First-principles data

## CuPt-ordered InGaAs$_2$ (R3m, no. 160), (11-20) surface plane, 4.2 Å thick
DFT-PBEsol results
computed direct gap E$_g$,dir: 1.697 eV
expt.: Ga0.5In0.5As (alloy, F-43m): band gap 0.72 eV (polycrystal, 300 K, direct, n = 5e16 to 2.5e18 cm-3, photoconductivity)

## zinc chloride (ZnCl$_2$) (R-3m, no. 166), two-dimensional (2D) nanosheet, layer count 4
PBE+D3(BJ) results
energy of cleavage: 0.22 J/m^2

## TiNbSiGe (Cm, no. 8), (010) surface plane, 3.6 Å thick
DFT (r2SCAN) results
surface energy γ: 1.68 J/m^2

## titanium vanadium nitride (Ti$_2$VN$_3$) (I4/mmm, no. 139), (110) surface plane, 8.3 Å thick
DFT (r2SCAN) results
DOS near E$_F$ (about ±0.2 eV): 0.485 states/eV per atom

## Ca$_3$Si$_5$Ge (R3, no. 146)
DFT-PBEsol results
remark: doubtful: it includes the strain energy of another functional's geometry
E$_f$: -0.41 eV per atom

## manganese rhodium phosphide (MnRhP$_4$) (P2/m, no. 10), neutral H$_\text{i}$, supercell size: 24 atoms, reference: pure elements
PET-OMat-S (machine-learned potential) results
E$_f$: 0.74 eV

## rock-salt InAs (Fm-3m), (001) surface, 8.5 Å film
rSCAN results
DOS near E$_F$ (about ±0.2 eV): 0.559 states/eV per atom

## ZrTiO4 (Pmma)
DFT (r2SCAN) results
computed electronic band gap: 2.46 eV
expt.: ZrTiO4 (alloy, Pbcn): band gap 3.65 eV (diffuse reflectance at room temperature)

## Ge$_3$Si$_2$ (Cm, no. 8), B$_\text{Si}$ (next to 3 Ge and 1 Si), 25% B substitution
GFN1-xTB (tight binding) results
computed energy of the lowest unoccupied state relative to the highest occupied state: 0.000 eV

## InGaS$_2$Te (Imm2, no. 44), (010) surface plane, 15.0 Å thick
hybrid DFT (HSE06) results
computed direct gap E$_g$,dir: 2.763 eV

## rock-salt InN (Fm-3m, no. 225), (001) surface plane, 13.9 Å thick
revPBE results
remark: doubtful
DOS near E$_F$ (about ±0.2 eV): 0.040 states/eV per atom

## potassium manganese sulfide (KMnS$_2$) (C2/c, no. 15), (001) surface plane, 9.7 Å thick
RPBE+U results
maximum local spin moment: 4.073 μB

## GeSiO$_4$ (I4$_1$md, no. 109), Al$_\text{Ge}$, substituted fraction x = 1/6
DFT-PBE results
computed largest spacing between adjacent energy levels near the Fermi level: 3.342 eV
computed energy of the lowest unoccupied state relative to the highest occupied state: 0.000 eV

## magnesium zinc selenide (MgZnSe$_2$) (P3m1, no. 156), (11-20) surface plane, 6.1 Å thick
DFT (LDA) results
remark: doubtful: it includes the strain energy of another functional's geometry
surface energy γ: 0.56 J/m^2

## B20 RhSi, neutral Vac$_\text{Rh}$, 32-atom cell, Si-rich growth conditions
optB88-vdW results
remark: doubtful: it includes the strain energy of another functional's geometry
E$_f$: 0.16 eV

## cesium chloride (CsCl) (Pm-3m, no. 221)
DFT (LDA) results
low-frequency dielectric constant: 7.2
expt.: static permittivity 7.2 (infrared reflectivity oscillator fit)

## B4N3P (Cm), (010) surface, 6.8 Å film
HSE06@PBE results
computed electronic band gap: 2.37 eV

## vanadium niobium oxide (VNbO$_4$) (P2$_1$, no. 4)
DFT-PBEsol results
DOS near E$_F$ (about ±0.4 eV): 0.442 states/eV per atom
spin polarization near the Fermi level: 70.63 %
maximum local spin moment: 1.295 μB

## Pt-Cu-Al compound PtCuAl$_4$ (I422, no. 97)
DFT-PBE results
DOS near E$_F$ (about ±0.4 eV): 0.365 states/eV per atom

## Na2H6SnO6 (R-3), sheet, 2 layers
PBE0@PBE results
computed direct gap E$_g$,dir: 6.213 eV

## Cd$_3$SeTe$_2$ (C2, no. 5), neutral Te$_\text{Cd}$ (next to 2 Se and 2 Te), 24-atom host supercell
DFT (r2SCAN) results
DOS near E$_F$ (about ±0.4 eV): 0.033 states/eV per atom

## W2CoNi (Pmmm), (110) surface, 10.9 Å film
DFT-PBE results
mean nearest-neighbor separation: 2.581 Å
height difference between the highest and lowest nuclei in the film: 8.642 Å
shortest interatomic distance d$_{min}$: 2.538 Å

## cerium iridium phosphide (CeIr$_2$P$_2$) (P4/nmm, no. 129), (100) surface plane, 4.1 Å thick
DFT-PBE results
work function φ: 4.25 eV

## Cd$_3$Hg$_2$SeTe$_4$ (I-4m2, no. 119)
PET-OMAD-S+D3(BJ) (machine-learned potential) results
second-order elastic constant C$_{44}$: 16.62 GPa
Poisson's ratio (Hill): 0.394
aggregate compressional wave velocity V$_P$: 2.993 km/s
transverse elastic wave velocity in the polycrystal: 1.250 km/s
elastic Debye temperature θ$_D$: 132.8 K

## AgCuCl2 (P3m1), (11-20) surface, 7.9 Å film
HSEsol results
computed electronic band gap: 2.87 eV

## scandium silver sulfide (ScAgS$_2$) (R3m, no. 160), (11-20) surface plane, 3.7 Å thick
DFT-PBEsol results
E$_{vac}$ − E$_{CBM}$: 3.94 eV

## lanthanum scandium telluride (LaScTe) (P4/nmm, no. 129), (100) surface plane, 11.1 Å thick
DFT-PBE results
surface energy γ: 0.81 J/m^2

## CsRbTl2Bi4O8 (C2)
DFT-PBEsol results
remark: doubtful
directional harmonic mean hole mass ⟨1/m$_h$*⟩⁻¹: 1.996 mₑ

## cesium strontium chloride (CsSrCl$_3$) (Cmcm, no. 63), (110) surface plane, 4.1 Å thick
HSE06@PBE results
computed direct gap E$_g$,dir: 5.462 eV

## titanium oxide (Ti$_3$O$_5$) (Cmcm, no. 63), (001) surface plane, 4.9 Å thick
DFT (r2SCAN) results
E$_{vac}$ − E$_{CBM}$: 3.60 eV

## magnesium tin bromide (MgSnBr$_6$), two-dimensional (2D) nanosheet
PBE+D3 results
ionization energy: 7.30 eV

## HfTiS$_2$Se$_2$ (P2/m, no. 10), two-dimensional (2D) nanosheet, 1L
PBE+D3(BJ) results
energy of cleavage: 0.47 J/m^2